Calculated properties

formula	space group	system	method	result	measured
TiVCl₆	C2/m	Zr(V) center, 1 out of 4	HISS	calculated widest gap near the Fermi level 1.938 eV; calculated gap between filled and empty levels 1.938 eV; net spin moment of the cell 1 μB; largest spin moment on one atom 2.454 μB	-
Cd₂Si₂SbPAs₂	C2	-	PET-OMat-S+D3(BJ) (machine-learned potential)	transverse speed of sound in a polycrystal 2.509 km/s; elastic Debye temperature 287.3 K	-
LaCu₂Al₃	P6/mmm	Pd(Cu) center, 1 out of 18	DFT (r2SCAN)	density of states within about 0.4 eV of the Fermi level 0.295 states/eV per atom	-
Ta₁₅Sc₂Nb₁₃C₁₅	Cm	far configuration	PET-OMat-S (machine-learned potential)	interaction energy of the pair (negative for attraction) -0.024 eV	-
ScSiTe3	P-31m	-	HSE06+D3	volume 31.0 Å³ per atom	-
Ti₆VRh₅	Cmmm	-	MACE-MPA-0 (machine-learned potential)	volume 14.9 Å³ per atom	-
Fe2CoGa	P4/mmm	neutral Fe vacancy, 32-atom cell	DFT (PBEsol)	density of states within about 0.4 eV of the Fermi level 0.831 states/eV per atom; spin polarisation near the Fermi level -56.71 %; net spin moment of the cell 46.03 μB; largest spin moment on one atom 2.520 μB	-
hexagonal perovskite RbCoCl₃	-	-	HISS	largest spin moment on one atom 2.742 μB	ordered moment 3.19 μB (for Co, 1.5 K, neutron powder diffraction)
Fe₂CoPt₂Ni(110) surface	P4mm	t_film = 7.5 Å	hybrid DFT (HSE06)	calculated band gap 0.00 eV	-
Sr₃Ga₄	Immm	-	WC	calculated band gap 0.00 eV	-
La₄InGa₃(112̄0) surface	R3̄m	t_film = 8.0 Å	DFT (r2SCAN)	calculated band gap 0.00 eV	-
Au5Sn	R32	-	SOGGA11	density of states within about 0.4 eV of the Fermi level 0.285 states/eV per atom	-